Calculated properties

BSi₂As in I4̄2d, no. 122, at 3 GPa by r2SCAN+D4 -> volume per atom 16 Å³/atom
TiIrGeSi in P4mm, no. 99 by DFT-HSE06 -> formation enthalpy -0.5 eV per atom
CaMgSc4In6 in C2/m by DFT-HSE06 -> theoretical bandgap energy 0.0 eV
Zn4SSe2Te in Pmm2 by DFT-r2SCAN -> conduction-band effective mass 0.14 m₀
Y₂CoGe in Amm2, no. 38 by DFT-HSE06 -> volume per atom 21 Å³/atom
CaYPd₄Al₂ in P6̄m2, no. 187 by DFT-PBEsol -> C33 101.6 GPa, C44 36.07 GPa, VRH Poisson's ratio 0.316, polycrystalline P-wave velocity 4.440 km s⁻¹, isotropic aggregate V_S 2.305 km s⁻¹, Debye temperature from elastic wave velocities 289.9 K
Mo₂CoP in Amm2, no. 38, on the lattice of Ta2CoP by HISS -> mean density of states in a window of roughly ±0.2 eV centred on E_F 0.222 states/eV per atom, average Fermi velocity 3.264 10⁵ m/s
PbGe₇ in I4̄2m, no. 121 by BEEF-vdW -> formation enthalpy 0.1 eV per atom
KAs₄O₆I in P6/mmm, no. 191 by DFT-HSE06 -> volume per atom 19 Å³/atom; vs measured: volume = 18.45 Å³/atom (diffraction)
ZrTiTe4 in P2/m, +1.2% biaxial strain in the (100) plane by r2SCAN+D3(BJ) (remark: without LO-TO splitting) -> highest phonon wavenumber at q = 0 (without LO–TO splitting) 244 1/cm
Pb₆S₂Te₃Se in Cm, no. 8 by DFT-HSE06 -> crystallographic density D_x 7.888 g/cm³, lattice parameter along the a axis 23.05 Å, unit cell dimension b 4.437 Å, unit-cell edge length c 7.728 Å, interaxial angle β in the conventional cell 109.6 deg, mean interatomic distance between tellurium and its 6 nearest neighbouring atoms 3.231 Å
HfGe₃Si₂N₈ in R3m, no. 160 by DFT-HSE06 -> theoretical smallest valence-to-conduction band gap at the same k-point 3.034 eV
InSiCN in P3m1, no. 156 by DFT (LDA) -> C13 87.34 GPa, C33 447.6 GPa, C44 77.50 GPa, VRH Poisson's ratio 0.261, Vickers hardness (empirical model) 15.76 GPa, polycrystalline P-wave velocity 7.507 km s⁻¹
Rb₂VBr₄I₂ in C2/m, no. 12 by DFT-PBEsol -> volume per atom 33 Å³/atom
Ca₂CuAuGa in Cm, no. 8 by DFT-r2SCAN -> theoretical bandgap energy 0.0 eV
InGaAlN₃ in P3m1, no. 156, -3% biaxial strain in the (11-20) plane by PET-OMat-S (machine-learned potential) -> volume per atom 12 Å³/atom
LaZnPO in R3̄m, no. 166 by PET-OMat-S (machine-learned potential) (remark: without LO-TO splitting) -> highest phonon wavenumber at q = 0 (without LO–TO splitting) 399 1/cm
AlVO₄ in P2/c, no. 13 by DFT-r2SCAN -> lowest Γ-point phonon frequency excluding acoustic modes (imaginary reported as negative) 127.2 1/cm, direction-averaged optical dielectric constant 6.269, directionally averaged long-wavelength refractive index 2.504
TiNbMo₃Al in Amm2, no. 38 by r2SCAN+SOC -> mean density of states in a window of roughly ±0.2 eV centred on E_F 0.919 states/eV per atom
Sr2CN2F2 in P-3m1 by DFT-PBEsol (remark: doubtful) -> hole effective mass (harmonic mean over directions) 6.091 m₀
SrAg₂Al₃ in P6/mmm, no. 191 by DFT-HSE06 -> theoretical bandgap energy 0.0 eV
LaIn₂Al in P4/mmm, no. 123 by DFT-HSE06 (remark: doubtful) -> average Fermi velocity 5.508 10⁵ m/s
TiCuAl₂ in P4/mmm, no. 123 by EAM (force field) (remark: doubtful: it relaxed to a cell whose proportions differ from the given one's by over 8%) -> volume per atom 16 Å³/atom
CuGaGe in F-43m by DFT-PBEsol -> formation enthalpy 0.0 eV per atom
NaMg₂AlTe₄ in I4̄2m, no. 121 by DFT-r2SCAN -> crystallographic density D_x 3.726 g/cm³, average nearest-neighbor distance ⟨d_NN⟩ 2.719 Å, lattice parameter along the a axis 6.737 Å, unit-cell edge length c 11.96 Å, ⟨d⟩ from the Te site to its 4 NNs 2.819 Å
HfZr₂Co₃Ni₃Ga₃ in Imm2, no. 44 by DFT-r2SCAN (remark: doubtful) -> formation enthalpy -0.5 eV per atom
Y₂PtCd in Fm3̄m, no. 225 by DFT-HSE06 -> mean density of states in a window of roughly ±0.2 eV centred on E_F 0.430 states/eV per atom, average Fermi velocity 6.407 10⁵ m/s
HfTiCN in I4₁md, no. 109 by PET-MAD-S 1.6 (machine-learned potential) (remark: without LO-TO splitting) -> highest phonon wavenumber at q = 0 (without LO–TO splitting) 644 1/cm
BaCaGa in P4/nmm, no. 129 by PET-OMAD-S (machine-learned potential) -> K_0 21 GPa
MgCdSn2As4 in I-4 by DFT-PBEsol (remark: doubtful: the gap is so narrow that the bands may be crossed or inverted) -> theoretical bandgap energy 0.0 eV
CsNaO₂Cl in Cm, no. 8 by SOGGA -> mean density of states in a window of roughly ±0.2 eV centred on E_F 1.556 states/eV per atom
Ca₂HfSnO₆ in C2/m, no. 12 by HLE17 -> conduction-band effective mass 0.56 m₀